{"formula": "ordered In0.5Al0.5N", "sg": "P3m1, trigonal", "case": "-1.5% (0001) biaxial strain", "xc": "LDA", "perpendicular strain ε⊥ along the (0001) normal [%]": 0.868}
{"formula": "Ni3Sn4", "sg": "C2/m", "case": "+0.5% biaxial strain in the (001) plane", "experiment": "unstrained Ni3Sn4 (C2/m): volume 17.86 Å³/atom (diffraction)", "xc": "PBE", "volume per atom [Å³/atom]": 18.5}
{"formula": "PdTe2", "sg": "Pa-3, cubic", "experiment": "PdTe2 (trigonal CdI2 type, P-3m1): Debye temperature 202 K (single crystal, calorimetric, thermal relaxation calorimetry)", "xc": "r2SCAN", "polycrystalline P-wave velocity [km/s]": 3.659, "polycrystalline transverse sound velocity [km/s]": 1.744, "Debye temperature ΘD from the average sound velocity [K]": 200.4}
{"formula": "HfPt2Se6", "sg": "P-3m1", "case": "-0.5% uniaxial strain along [1-100]", "xc": "PBE+D3(BJ)", "strain averaged over the two transverse directions [%]": 0.164}
{"formula": "AgAuZn2", "sg": "Fm-3m, cubic", "case": "+1.6% (001) biaxial strain", "xc": "BLYP", "near-Fermi-level density of states (DOS, window half-width ≈ 0.2 eV) [states/eV per atom]": 0.269, "⟨vF⟩ [10⁵ m/s]": 13.50, "mean in-plane stress (negative in compression) [GPa]": -0.145}
{"formula": "Sr2TaSnO6", "sg": "P4/mmm", "case": "at 5 GPa", "xc": "LAK", "near-Fermi-level density of states (DOS, window half-width ≈ 0.2 eV) [states/eV per atom]": 0.341}
{"formula": "PbSrHf2O6", "sg": "P4/mmm", "case": "at 3 GPa", "xc": "PET-OMat-S (machine-learned potential)", "VRH shear modulus G [GPa]": 95.88, "E_Hill [GPa]": 243.7, "elastic stiffness constant C11 [GPa]": 353.1, "elastic stiffness constant C12 [GPa]": 89.19, "elastic stiffness constant C13 [GPa]": 88.86, "elastic stiffness constant C33 [GPa]": 353.4}
{"formula": "1T-IrTe2", "case": "+1% (0001) biaxial strain", "experiment": "unstrained IrTe2 (CdI2 type, P-3m1): a = 3.93, c = 5.393 Å; unstrained IrTe2 (P-3m1): density 10.3 g/cm³ (X-ray density)", "xc": "PBE+D3(BJ)", "cell parameter a [Å]": 3.978, "lattice parameter c [Å]": 5.237, "calculated density [g/cm^3]": 10.35, "mean nearest-neighbour distance [Å]": 2.665, "shortest Te–neighbor distance in the first coordination shell [Å]": 2.665, "longest Te–X distance (X = first-shell neighbor) [Å]": 2.665}
{"formula": "CrN4Zr3", "sg": "R-3m, rhombohedral", "xc": "PBE", "ΔEf [eV per atom]": -1.41}
{"formula": "Ca2NbO6Ti", "sg": "P4/mmm, tetragonal", "xc": "LDA", "volume per atom [Å³/atom]": 11.7}
{"formula": "HfO4Sn", "sg": "Cmmm, orthorhombic", "case": "[010] axis strained uniaxially by +1%", "xc": "PBE0@PBE", "computed Eg (direct) [eV]": 4.887}
{"formula": "O4SnW", "sg": "Pnna, orthorhombic", "case": "+2% (100) biaxial strain", "xc": "PET-OMAD-S (machine-learned potential)", "strain energy Es [meV atom⁻¹]": 5.420, "mean in-plane stress (negative in compression) [GPa]": 3.094}
{"formula": "O3Sb2", "sg": "Fd-3m, cubic", "experiment": "density 5.5 g/cm³ (senarmontite, specific gravity of mineral), a = 11.152 Å (senarmontite, cubic, 299 K)", "xc": "r²SCAN+D3(BJ)", "calculated density [g/cm^3]": 5.727, "mean nearest-neighbour distance [Å]": 1.987, "cell parameter a [Å]": 11.06, "average of the 3 shortest interatomic distances from the Sb site [Å]": 1.987}
{"formula": "β-GaSe", "sg": "P63/mmc", "case": "+2.4% biaxial strain in the (0001) plane, other dimensions held", "experiment": "unstrained GaSe (hexagonal layered (beta), P63/mmc): highest zone-centre phonon 306.4 cm⁻¹ (single crystal, Raman scattering)", "xc": "PBE+D3(BJ)", "remark": "without LO-TO splitting", "ω_max(Γ) [cm⁻¹]": 292}
{"formula": "O8Si2SnTi", "sg": "P-4m2, tetragonal", "xc": "LDA", "ΔEf [eV per atom]": -2.59}
{"formula": "ordered Zr0.25Ti0.75Si", "sg": "Pm, monoclinic", "case": "sheared by +5.4% between the [100] and [010] axes", "xc": "PBE", "near-Fermi-level density of states (DOS, window half-width ≈ 0.2 eV) [states/eV per atom]": 0.326, "strain energy Es [meV atom⁻¹]": 12.39, "shearing stress [GPa]": 4.639}
{"formula": "Ag6Co6NiSi2", "sg": "Fd-3m, cubic", "xc": "PBE", "cell parameter a [Å]": 11.95}
{"formula": "ordered Ba0.5Ca0.5ZrO3", "sg": "Fm-3m, cubic", "xc": "rSCAN", "CBM effective mass [m0]": 0.52}
{"formula": "Hf2NbNiSi4", "sg": "Pm, monoclinic", "xc": "MACE-MPA-0 (machine-learned potential)", "incompressibility [GPa]": 164}
{"formula": "CdMg3O6Zn2", "sg": "P3m1, trigonal", "xc": "PBE", "computed Eg (direct) [eV]": 0.845}
{"formula": "CuPt-ordered In0.5Ga0.5Sb", "sg": "R3m, rhombohedral", "xc": "CHGNet 0.3.0 (machine-learned potential)", "volume per atom [Å³/atom]": 33.1}
{"formula": "N2OSiZr", "sg": "Cc, monoclinic", "xc": "LDA", "remark": "doubtful", "length of lattice vector b [Å]": 5.632}
{"formula": "CaSe4Zn3", "sg": "Amm2, orthorhombic", "xc": "MACE-MPA-0 (machine-learned potential)", "ΔEf [eV per atom]": -0.89}
{"formula": "Fe2CoNi", "sg": "P4/mmm", "case": "+0.5% uniaxial strain along [001]", "xc": "EAM (force field)", "remark": "doubtful: it relaxed to a cell whose proportions differ from the given one's by over 8%", "strain energy Es [meV atom⁻¹]": 0.043, "longitudinal stress in uniaxial tension (+) or compression (−) [GPa]": 0.260}